Calculated properties

Na3InP2 (sodium indium phosphide) (Ibam, orthorhombic), (001) in-plane biaxial strain of -3%, no out-of-plane cell relaxation by TASK => theoretical smallest direct gap 2.371 eV [observed: unstrained Na3InP2 (P21/c): band gap 1.37 eV (powder, UV-Vis reflectance)]
FrAuSe (francium gold selenide) (Cmcm, orthorhombic), in the FrAuS lattice by PBE0 => theoretical smallest direct gap 2.793 eV